Calculated properties

SrCaYBiO6 (#2) by DFT-r2SCAN => calculated smallest valence-to-conduction band separation at the same k-point 2.96 eV
TaGe (#71) by DFT-r2SCAN => elastic shear modulus 84 GPa, elastic modulus (E) 217 GPa
LiInGeSe4 (#82), spin polarization neglected by r2SCAN+rVV10 => ΔE_f -0.71 eV/atom
TaRu4Ga3 (#139) by r2SCAN+rVV10 => net magnetization 0.00 μB per atom
TlTmTe2 (R-3m) by r2SCAN+rVV10 (remark: 4f moments left out) => net magnetization 0.00 μB per atom
CdAl4As4Se (#160) by r2SCAN+rVV10 => V/N 23.6 Å³/atom
Fe3B2(301) (#127) by DFT-r2SCAN => surface energy γ 2.80 J/m^2
Gd8MnAl7O24(02-3) (#2) by DFT-r2SCAN => surface energy γ 1.44 J/m^2
Co15SiB16 (Cm) by DFT-r2SCAN => incompressibility 313 GPa
MgMnAlO4 (#74) by DFT-r2SCAN => maximum local moment m_max 3.27 Bohr magnetons, μ_0M 0.00 T, ferromagnetic stabilization energy relative to the lowest competing magnetic order -60 meV per magnetic atom
TaFeSi (#62), compare: elements by DFT (LDA) => DFT-LDA atomic volume 12.76 Å³/atom, LDA formation energy -0.682 eV/atom, maximum local magnetic moment (LDA) 0.00 Bohr magnetons
Y3ScO6 (Ia-3), P on O's site by the study of a defect (r2SCAN, along one configuration coordinate) => defect luminescence FWHM at 300 K 0.60 eV, Huang-Rhys factor of the defect 15.7
PrMg2Ni9 (#166) by DFT-r2SCAN => V/N 13.3 Å³/atom
Pt9Ga3B4 (#190) by DFT-r2SCAN => net magnetization 0.00 μB per atom
copper antimony ditelluride (#62) by r2SCAN+rVV10 => net magnetization 0.00 μB per atom
CaGa2P2 (#194) by DFT-HSE06 => calculated bandgap energy 0.80 eV
Ti3Zn3N (Fd-3m) by DFT-r2SCAN => V/N 13.2 Å³/atom
BaSiN2 (#64) by DD-RSH-CAM with spin-orbit coupling => calculated bandgap energy 4.80 eV; vs experiment: band gap 4.1 eV (powder, diffuse reflectance)
W3MoS8 (#187) by r2SCAN+D4 => incompressibility 57 GPa
cadmium metaniobate(110) (#60) by DFT-r2SCAN => surface energy γ 0.97 J/m^2
Sr2TcO4 (I4/mmm), (001) surface by DFT-r2SCAN => ionization potential 2.60 eV
Sr2PbO4-type cadmium stannate by DFT-r2SCAN => crystallographic density D_x 7.62 g/cm³, energy above the lowest-energy combination of other phases -16 meV per atom, cohesive energy 3.94 eV/atom
MgSb2O4 (#135) by DFT-r2SCAN => ΔE_f -1.91 eV/atom
Sr15In16GeO40 (#1) by r2SCANh => calculated bandgap energy 2.22 eV
ZrCoCd (Cmcm) by DFT-r2SCAN => V/N 18.0 Å³/atom
Bi2Mo3O12 (P21/c) by DFT-HSE06 => calculated bandgap energy 3.69 eV; vs experiment: band gap 2.88 eV
HfNiGa(11-21) (#189) by the study of adsorption in HSE06+D4 (starting from r2SCAN's structures) => H adsorption energy (HSE06+D4) -1.29 eV
ferberite (iron tungstate) (#13) by r2SCAN+rVV10 => maximum local moment m_max 3.40 Bohr magnetons, μ_0M 0.00 T, ferromagnetic stabilization energy relative to the lowest competing magnetic order -8 meV per magnetic atom; vs experiment: ordered moment 4.75 μB (for Fe, 30 K, neutron powder diffraction)
Nb4GaC2(10-11) (#194) by DFT-r2SCAN => work function 3.93 eV
K2ZnI4 (P21/m) by r2SCAN+rVV10 => crystallographic density D_x 3.87 g/cm³, energy above the lowest-energy combination of other phases -10 meV per atom, cohesive energy 2.60 eV/atom
AgHC2O2 (#14) by r2SCAN+rVV10 => incompressibility 38 GPa
Y5Ga2Bi2 (#64) by DFT-r2SCAN (remark: the magnetic order is undecided) => maximum local moment m_max 0.16 Bohr magnetons, μ_0M 0.05 T, absolute DOS spin polarization at E_F 79 %